Computed values

Compound; Space group; Case; Functional; Result; lab value
W2MoO9; Cmmm; -; DFT (PBEsol); E_form -2.11 eV/atom; -
theta-alumina; -; at 5 GPa; rigid-ion Morse (force field); mean atomic volume 8.7 Å³ per atom; Al2O3 (C2/m) at ambient pressure: volume 9.37 Å³/atom (diffraction)